La2Sn2O7 pyrochlore: calculated and measured properties

Lattice constant a
- calculated, HSE06: 10.7 Å
- calculated, GGA-PBEsol: 10.7 Å
- calculated, r²SCAN: 10.73 Å
- lab: 10.703 Å (pyrochlore, neutron powder diffraction)
- lab: 10.711 Å (single crystal, single-crystal X-ray diffraction)

Bulk modulus
- calculated, r²SCAN: 173 GPa
- calculated, r2SCAN+rVV10: 177 GPa
- lab: 183 GPa (powder, synchrotron XRD in diamond anvil cell)
- lab: 190 GPa (polycrystal, ultrasonic resonance)

Formation energy
- calculated, r2SCANh: -2.825 eV/atom
- calculated, HSE06: -2.636 eV/atom
- calculated, LDA: -2.888 eV/atom
- calculated, r²SCAN: -2.813 eV/atom
- calculated, r2SCAN+rVV10: -2.884 eV/atom
- calculated, HSEsol: -2.726 eV/atom
- lab: -3091 kJ/mol, or -2.912 eV/atom (formation enthalpy, drop solution calorimetry with the oxides' enthalpies)

Band gap
- calculated, GGA-PBE: 2.38 eV
- calculated, vdW-DF3-opt1: 2.86 eV
- calculated, HSE06: 4.40 eV
- calculated, LDA: 2.80 eV
- calculated, GW (G0W0@r2SCAN): 4.66 eV
- calculated, PBE0: 5.16 eV
- calculated, TASK: 4.39 eV
- calculated, evGW0: 5.16 eV
- calculated, GGA-PBEsol: 2.83 eV
- calculated, HLE17: 3.16 eV
- calculated, evGW0@r2SCAN: 4.89 eV
- calculated, G0W0 with spin-orbit coupling: 4.90 eV
- calculated, HSEsol: 4.59 eV
- calculated, r²SCAN: 3.52 eV
- lab: 4.5 eV (pyrochlore)
- lab: 4.3 eV (pyrochlore)
- lab: 3.93 eV (optical gap, cubic, hydrothermal powder, 13 nm crystallites, from absorption edge, UV-vis diffuse reflectance)